Q: What does revPBE give for rock-salt InP (Fm-3m)?
A: The formation energy is 0.0 eV per atom.
In experiments on InP (F-43m), the formation enthalpy is -88.7 kJ/mol (298 K).

Task: estimate the HSE06@PBE result for a (100) slab of alpha-As2Te3 (t_film = 13.9 Å).
Answer: calculated band gap 0.9 eV
In the lab, bulk As2Te3 (C2/m) shows a band gap of 1.0 eV (298 K).

Task: estimate the DFT (LDA) result for a (100) slab of Ca2CuO2Cl2 (I4/mmm) (t_film = 7.6 Å).
Answer: surface energy 0.9 J/m²

Q: What does DFT (PBE) give for a (100) slab of Ga3Al2P3As2 (Imm2) (t_film = 5.9 Å)?
A: The calculated band gap is 0.3 eV.

Q: What does DFT (r2SCAN) give for a (11-20) slab of InBPSb (P3m1) (t_film = 7.8 Å)?
A: The electron affinity is 3.9 eV.

Q: What does DFT (PBEsol) give for a (010) slab of TiSi (Cmmm) (t_film = 12.3 Å)?
A: The density of states within about 0.2 eV of the Fermi level is 0.697 states/eV per atom.

Q: What does DFT (PBEsol) give for ordered Sn0.5Si0.5O2 (Pmn21)?
A: The electron effective mass is 0.29 electron masses.

Task: estimate the DFT (PBEsol) result for a (110) slab of zinc-blende CdTe (t_film = 4.5 Å).
Answer: ionization energy 5.3 eV
As measured, it has an ionisation energy of 5.8 eV ((110) face).